First-principles data

cubic CaCu$_3$Fe$_2$Sb$_2$O$_{12}$ (Pn-3); r2SCAN+U; O-site field-gradient asymmetry parameter: 0.86; abs(C$_Q$) for O: 4.95 MHz; maximum oxygen nuclear quadrupole resonance (NQR) frequency: 1.34 MHz
monoclinic SrMoF$_5$ (C2/c); r2SCAN+U shifted to the HSE06 gap; n$_∞$: 1.50; ε$_{inf}$: 2.25; RI at 589 nm: 1.51; birefringence in the long-wavelength limit: 0.027; birefringence Δn at 589 nm: 0.027; V-number: 57
trigonal K$_2$PdC$_2$ (P-3m1); r2SCAN with spin–orbit coupling; r2SCAN band gap with spin-orbit coupling: 1.50 eV; vs measured: optical gap = 2.55 eV (at the absorption edge's inflection point, at an unstated temperature, by diffuse reflectance, on a powder)
Pd12Te (P-1); r2SCAN; mean Bader atomic volume of palladium: 15.3 Å³; mean Bader atomic volume of tellurium: 18.2 Å³
orthorhombic Sc$_5$Bi (Cmmm); r2SCAN; total magnetic moment per atom: 0.58 Bohr magnetons per atom
CaPdAu5 (I-4m2); r2SCAN; unscreened plasma frequency: 5.05 eV; square root of the mean-square Fermi velocity: 8.12 ×10⁵ m/s; electrical resistivity times electron MFP: 16.6 ×10⁻¹⁶ Ω m²; lowest plasma frequency ω$_p$: 3.98 eV; ħω_p (max): 5.50 eV; electrical resistivity times electron mean free path (ρ·λ) for transport along the best axis: 14.2 ×10⁻¹⁶ Ω m²
monoclinic Bi$_3$AsSe$_3$ (P2$_1$/m); r2SCAN+rVV10; bismuth 6s occupation number per atom: 1.9; occupied Bi 6s band center relative to the valence band maximum: -10.54 eV; bismuth 6p occupation number per atom: 2.4; arsenic 4s occupation number per atom: 1.7; occupied As 4s band center relative to the valence band maximum: -10.32 eV; arsenic 4p occupation number per atom: 3.7
monoclinic PaBrCl$_3$ (C2/m); r2SCAN+rVV10; energy above the hull (EAH): 4 meV atom⁻¹; E$_{coh}$ per atom: 4.60 eV/atom; mass per unit volume: 5.06 g/cm^3; energy of formation including the spin-orbit interaction: -2.136 eV/atom
monoclinic Na$_3$AlS$_3$ (P2$_1$/c); r2SCAN; K/G: 2.38; longitudinal elastic wave velocity (v$_l$): 4.71 km s⁻¹; speed of sound (transverse waves): 2.45 km s⁻¹; mean sound velocity v$_m$: 2.74 km s⁻¹; characteristic Debye temperature Θ: 290 K; glass limit of κ$_{lat}$: 0.68 W m-1 K-1
orthorhombic Cu$_5$Si (Cmmm); r2SCAN; elastic stiffness C44: 98.2 GPa; elastic stiffness C55: 76.3 GPa; elastic stiffness C66: 96.2 GPa
ScNb3Ru4 (Pmmm); r2SCAN; product of resistivity and electron mean free path along the least favourable axis: 19.9 ×10⁻¹⁶ Ω m²; spin polarization P of the electric current: -5 %
hexagonal CmHTe (P-6m2); r2SCAN; Cm spin moment magnitude (with SOC): 6.23 μB